Simulation summary

* HfSnO4 [P-4m2]: r²SCAN0 computed Eg 4.3 eV
* AlNbCSi [R3m]: r²SCAN computed Eg 0.0 eV
* NiZn [R-3m]: LAK computed Eg 0.0 eV
* K₂CdZnAs₂ [P-6m2]: r²SCAN (remark: doubtful: so small a gap may close between the k-points) computed Eg 0.1 eV
* Ga₃Al₂PAs₄ [R3m]: HSE06 computed Eg 1.7 eV
* Pb₂TiHfO₆ [I4mm]: HSE06 computed Eg 3.5 eV
* Li₂Sn₂O₅ [Ccc2], +1.5% [010] uniaxial strain: HSE06@PBE computed Eg 3.5 eV
* ZnCdSc₄O₈ [F-43m]: HSE06 computed Eg 4.7 eV
* Ga3AlAs4 [I-42m], +1.5% biaxial strain in the (100) plane, other dimensions held: GLLB-SC computed Eg 1.2 eV [measured: Ga0.75Al0.25As (alloy, F-43m): band gap = 1.81 eV (film, 300 K, direct, reflectivity)]
* B1 AgCl: TASK computed Eg 2.4 eV [measured: band gap = 3.2 eV (indirect)]
* SnSe, nanosheet, fixed GeSe cell: HSE06@PBE computed Eg 1.4 eV
* chalcopyrite LiInTe₂, (001) plane strained biaxially by +4.5%: HSE06 computed Eg 2.0 eV [measured: unstrained LiInTe2 (chalcopyrite, I-42d): band gap = 1.46 eV]
* BeZnSe₂ [P3m1]: optB88-vdW computed Eg 2.2 eV
* Mn₃Pt [P6₃/mmc], +3% [1-100] uniaxial strain: r²SCAN computed Eg 0.0 eV [measured: unstrained Mn3Pt (cubic L1_2, Pm-3m): band gap = 0 eV (metallic, no gap)]
* Ru₅Rh [P-3m1], (0001) plane strained biaxially by -2.4%: AM05 computed Eg 0.0 eV
* Mo2STe3 [Imm2], -1% biaxial strain in the (010) plane: HSE06 computed Eg 1.1 eV